* strontium bismuth niobium oxide (Cmc21): revPBE formation energy -2.14 eV/atom
* monoclinic sodium metathioantimonite (C2/c), r2SCAN-optimized structure: QSGW theoretical minimum direct energy gap 2.31 eV [experiment: NaSbS2 (alloy, Fm-3m): smallest direct gap = 2.0 eV (film, optical absorption)]